| Crystal | Symmetry | System | expt. | Theory | Remark | net spin moment [μ_B/atom] |
|---|---|---|---|---|---|---|
| CrSe2 | P-3m1 | +1.5% biaxial strain in the (0001) plane | - | rev-vdW-DF2 | - | 0.74 |
| VRe2As6 | P2/m, No. 10 | - | - | DFT-PBE | - | 0.12 |
| MgZnV2F10 | C2 | - | - | DFT (r2SCAN) | - | 0.29 |
| K2OsCl4Br2 | Imm2 | at 2 GPa | - | revTPSS | - | 0.22 |
| CrCoBr4 | Cmmm, No. 65 | - | - | DFT (r2SCAN) | - | 0.17 |
| Sr2TiCrO6 | P4/mmm, No. 123 | -2.25% (001) biaxial strain | - | TPSS | - | 0.20 |
| L10 NiFe | P4/mmm, No. 123 | +1.5% axial strain in the [100] direction | unstrained NiFe (alloy, Fm-3m): saturation moment per atom 1.64 μB (magnetic induction) | optB88-vdW | - | 1.62 |
| V2O2Se | I4_1md, No. 109 | at 3 gigapascals | - | rSCAN | - | 0.63 |
| Li2CoCl4 | Cmmm, No. 65 | +1.5% axial strain in the [010] direction | unstrained Li2CoCl4 (Cmmm): saturation moment per atom 0.34 μB (powder, in a saturating field, 2.5 K, SQUID magnetisation at 70 kOe) | LDA (VWN)+U | - | 0.43 |
| V2GeO4F2 | Pnma, No. 62 | (100) biaxial strain, ε∥ = +2%, ε⊥ = 0 | - | DFT-PBEsol | - | 0.44 |
| NiClI | - | freestanding sheet, strained +1% along both in-plane axes | - | LDA+U | - | 0.67 |
| Co2FeAl | Fm-3m | +1.5% uniaxial strain along [001] | unstrained Co2FeAl (Heusler, Fm-3m): saturation moment per atom 1.24 μB | WC | - | 1.24 |
| Mn3CuO4 | R-3m, No. 166 | - | - | SCAN | - | 1.75 |
| MnSi | P213 | on the lattice of RhSi | unstrained MnSi (cubic B20, P213): saturation moment per atom 0.2 μB (single crystal, SQUID magnetometry) | DFT-PBE | - | 0.95 |
| Mn2SSe | P-6m2, No. 187 | at 20 gigapascals | - | DFT (r2SCAN) | - | 0.00 |
| MnAl2B6 | C2/m | - | - | PW91 | - | 0.26 |
| R-phase bismuth iron oxide | - | -1% axial strain in the [0001] direction | BiFeO3 (perovskite): saturation moment per atom 0.01 μB (in a saturating field, 5 K, weak ferromagnetism of canted antiferromagnet, epitaxial film, SQUID magnetometry) | DFT-PBEsol | - | 0.00 |
| MnTiO2Br2 | - | freestanding sheet | - | DFT-PBE | - | 0.83 |
| AgFeCo4O8 | R3m, No. 160 | - | - | PBE+U | - | 0.07 |
| Hf3NbFe8 | P3m1 | +1.6% uniaxial strain along [0001] | - | DFT-PBEsol | - | 1.09 |
| Cr2Cu2C | P4/mmm, No. 123 | - | - | DFT-PBE | not the ground state; doubtful | 0.39 |
| CrAuO2 | R-3m, No. 166 | at 10 gigapascals | - | DFT-PBEsol | - | 0.75 |
| inverse trirutile iron(III) tellurate | - | ferromagnetic configuration | - | DFT-PBE | - | 0.28 |
| MoCrGe2S2 | P2/m, No. 10 | -1.5% (001) biaxial strain | - | DFT-PBEsol | - | 0.00 |